Computed values

- AcPb2Br2F5 (space group P4/nmm, No. 129): r2SCAN+rVV10 calculated min. direct gap 3.29 eV
- LaWN3 (space group C2/c): HSE06 hybrid DFT calculated min. direct gap 3.52 eV, calculated Eg^SOC 3.46 eV, mass density 7.31 g/cm^3, energy relative to the most stable decomposition products 22 meV/atom; vs measured: LaWN3 (R3c): smallest direct gap 2.2 eV (powder), band gap 1.2 eV (powder)
- TlGdSe2 (space group R-3m): HSE06 hybrid DFT calculated min. direct gap 1.88 eV, calculated Eg^SOC 1.81 eV
- ThOs2P2 (space group Pnma): HSE06 hybrid DFT calculated min. direct gap 0.75 eV, calculated Eg^SOC 0.59 eV